Computed values

crystal; space group; case; theory; remark; result; experiment
Cd2Zn3SSe4; C2, no. 5; Li dopant on a Zn site (Li_{Zn}) (next to 1 S and 3 Se), sublattice concentration 1/9; HSE06; doubtful: it includes the strain energy of another functional's geometry; ΔE_sub 0.9 eV; -
Ba2HfSe4; P21/m; neutral Li interstitial, 28-atom cell, from the pure elements; PET-OMat-S (machine-learned potential); -; formation energy E_f -0.9 eV; -
Sr2Cu3Se2O2; I4/mmm, no. 139; -; r²SCAN; -; "lattice parameter along the a axis 3.970 Å; cell parameter along the c axis 19.11 Å"; a = 3.971, c = 18.82 Å (powder neutron diffraction)
(001)-oriented SrLaAu3 surface; Cmcm, no. 63; slab thickness = 9.1 Å; PET-MAD-S 1.6 (machine-learned potential); -; surface energy 0.9 J m⁻²; -
Ru2RhCo5; P3m1, no. 156; Fe dopant on a Ru site (Fe_{Ru}) (site 1 of 2), Fe doping level: 12.5%; SCAN+rVV10; -; "N(E) within ~0.4 eV of EF 0.990 states/eV per atom; near-EF spin polarization -28.72 %; net spin magnetization integrated over the cell 40.49 Bohr magnetons; largest single-site spin moment (m_max) 2.891 Bohr magnetons"; -
Cu5AlP; P4/mmm, no. 123; -; LDA; -; N(E) within ~0.4 eV of EF 0.301 states/eV per atom; -
Pd2Se3; -; neutral antisite Pd on the Se sublattice (Pd_{Se}) (3-fold site) in a sheet, simulation box of 20 atoms; LDA; doubtful; valence band maximum below the vacuum level 5.0 eV; -
Pt6Pd4Si5; C2, no. 5; Ni dopant on a Pt site (Ni_{Pt}) (site 5 of 6), sublattice concentration 1/12; HSE06; doubtful: it includes the strain energy of another functional's geometry; ΔE_sub 0.9 eV; -
AuSn2; C2/c; Al substituting for Sn, 1 in 16; r²SCAN; -; N(E) within ~0.4 eV of EF 0.406 states/eV per atom; -
AlBiSe; -; Pb dopant on a Bi site (Pb_{Bi}) in a sheet, sublattice concentration 1/12; HSE06; -; "calculated max. energy gap near EF 0.773 eV; calculated HOMO-LUMO gap 0.000 eV"; -
Ta2NbRu2Cu; -; (110) slab, thickness ≈ 8 Å; GGA-PBEsol; -; N(E) within ~0.2 eV of EF 0.671 states/eV per atom; -
Sn3Ge2Se10; C2/m; sheet, 2 layers; HSE12; -; valence band maximum below the vacuum level 6.5 eV; -
Cs3RbCu2P2; Pm, no. 6; -; mBEEF; -; "calculated max. energy gap near EF 1.192 eV; calculated HOMO-LUMO gap 1.192 eV"; -
Pd6Au5Ag; P2/m, no. 10; -; EAM (force field); -; lowest optical phonon frequency at Γ (imaginary shown as negative) 55.89 1/cm; -
Na3CrH6; R-3, no. 148; Mn dopant on a Cr site (Mn_{Cr}), sublattice concentration 1/7; optPBE-vdW; doubtful: it includes the strain energy of another functional's geometry; ΔE_sub 0.3 eV; -
InRhF6; C2/m, no. 12; neutral F-site vacancy (V_{F}) (site 1 of 2), simulation box of 32 atoms; r2SCAN+D3(BJ); -; "average outward displacement of the defect's nearest neighbors -0.010 Å; displacement d_max of the most displaced host atom 0.132 Å"; -
BaSr2Ti3O9; P4/mmm; N substituting for O (site 4 of 4), 11.1% N; HSE06; doubtful: the cell's symmetry or starting geometry may have kept it from a lower structure; "calculated max. energy gap near EF 0.681 eV; calculated HOMO-LUMO gap 0.000 eV"; -
Hf2C; Fd-3m, no. 227; Nb dopant on a Hf site (Nb_{Hf}), sublattice concentration 1/32; GGA-PBEsol; -; N(E) within ~0.4 eV of EF 0.409 states/eV per atom; -
V3B2; P4/mbm; (101) surface, 7.9 Å film; GGA-PBEsol; -; surface energy 4.2 J m⁻²; -
(010)-oriented MoNiB2 surface; P2_1/m, no. 11; slab thickness = 6.0 Å; MACE-MPA-0 (machine-learned potential); -; surface energy 3.1 J m⁻²; -
TaNbO5; C2, no. 5; N dopant on an O site (N_{O}) (site 2 of 6), N doping level: 10%; SCAN0; -; "calculated HOMO-LUMO gap 2.707 eV; net spin magnetization integrated over the cell 1 Bohr magnetons; largest single-site spin moment (m_max) 0.586 Bohr magnetons"; -
CaGeO3 perovskite; Pnma; -; r²SCAN; -; "lattice parameter along the a axis 5.286 Å; b lattice parameter 7.448 Å; cell parameter along the c axis 5.261 Å; crystal density 5.154 g/cm^3; mean nearest-neighbour distance 1.984 Å; minimum interatomic distance 1.897 Å"; a = 5.269, b = 7.445, c = 5.261 Å (diffraction, on the paper's own axes), density = 5.17 g/cm³ (perovskite)
(100)-oriented BaZn2AlSn surface; I4mm, no. 107; slab thickness = 4.6 Å; HSE12+SOC; -; work function Φ 3.5 eV; -
(110)-oriented La5AgIn4 surface; P4/mmm, no. 123; slab thickness = 10.4 Å; HSE12; -; N(E) within ~0.2 eV of EF 0.554 states/eV per atom; -
GaAl3As4; P3m1, no. 156; neutral antisite Ga on the As sublattice (Ga_{As}) (site 7 of 8), simulation box of 64 atoms; GGA-PBEsol; doubtful; "net spin magnetization integrated over the cell 0.118 Bohr magnetons; largest single-site spin moment (m_max) 0.016 Bohr magnetons"; -
Co2Ga2Sn; P-3m1; -; GGA-PBEsol; -; N(E) within ~0.2 eV of EF 0.727 states/eV per atom; -
Y2Ni2Cu3; C2/m; neutral Cu vacancy (6-fold site), 28-atom cell, from the pure elements; r²SCAN; -; formation energy E_f 1.5 eV; -
Mg5Sc4; I4/mmm, no. 139; -; HSE06; -; "elastic constant C33 88.13 GPa; elastic constant C44 44.47 GPa; Poisson's ratio (Voigt–Reuss–Hill average) 0.311"; -
(110)-oriented ZrO2 surface; C2/m, no. 12; slab thickness = 9.0 Å; HSE06; -; valence band maximum below the vacuum level 8.1 eV; -
Sb2AsS2; C2/m, no. 12; B dopant on an As site (B_{As}), sublattice concentration 1/6; rVV10; -; N(E) within ~0.4 eV of EF 0.066 states/eV per atom; -
CoNiRu2Cu3; Imm2; -; GGA-PBEsol; -; "N(E) within ~0.4 eV of EF 1.136 states/eV per atom; near-EF spin polarization -2.95 %; largest single-site spin moment (m_max) 0.635 Bohr magnetons; ΔH_mix relative to CoNi3Cu3 (Imm2) and CoRu3Cu3 (Imm2) 32.26 meV atom⁻¹"; -
Na2UF6; P-3; Sr substituting for Na (site 1 of 3), 1 in 8; GGA-PBEsol; -; "net spin magnetization integrated over the cell 9 Bohr magnetons; largest single-site spin moment (m_max) 1.919 Bohr magnetons"; -